Calculated properties

Calculations on NaNCO (#160) with PBE yield an atomic volume of 14.8 A^3/atom. In the lab, it shows a volume of 13.93 Å³/atom (diffraction).

With LDA, we obtain for zircon-type lutetium orthovanadate (#141) an atomic volume of 12.2 A^3/atom. Experimentally, it has a volume of 12.80 Å³/atom (298 K, diffraction).

Calculations on SbAl2P2As (#156) with PET-MAD-S 1.6 (machine-learned potential) yield an atomic volume of 24.5 A^3/atom.

With MACE-MPA-0 (machine-learned potential), we obtain for MoSiC2 (#115) an atomic volume of 11.6 A^3/atom.

Calculations on BaMg2Si2 (#139) with PET-OMAD-S (machine-learned potential) yield an atomic volume of 23.2 A^3/atom. As measured, BaMg2Si2 (I4/mmm) has a volume of 23.98 Å³/atom (diffraction).

Calculations on ZnAgSb (#216) with PBEsol yield an atomic volume of 21.3 A^3/atom.

Calculations on ZnHg3Se4 (#215) with Stillinger-Weber (force field) yield an atomic volume of 26.7 A^3/atom.

Calculations on YC2 (P6/mmm) with PET-OMAD-S (machine-learned potential) (remark: doubtful: it relaxed to a cell whose proportions differ from the given one's by over 8%) yield an atomic volume of 10.1 A^3/atom. In the lab, YC2 (I4/mmm) shows a volume of 13.95 Å³/atom (diffraction).

With PET-OMAD-S (machine-learned potential), we obtain for cadmium sulfate (#82) an atomic volume of 17.8 A^3/atom. In the lab, CdSO4 (Pmn21) shows a volume of 12.12 Å³/atom (diffraction).

Calculations on α-lanthanum dicarbide with LDA yield an atomic volume of 16.2 A^3/atom. Experimentally, it has a volume of 16.95 Å³/atom (diffraction).

Calculations on half-Heusler ScAuSn (F-43m) (at 1 GPa) with PBEsol yield an atomic volume of 21.8 A^3/atom. Experimentally, ScAuSn (F-43m) at ambient pressure has a volume of 22.04 Å³/atom (diffraction).

With GFN1-xTB (tight binding), we obtain for zinc-blende aluminum arsenide (-1% [111] uniaxial strain) an atomic volume of 21.6 A^3/atom. As measured, unstrained AlAs (F-43m) has a volume of 22.67 Å³/atom (diffraction).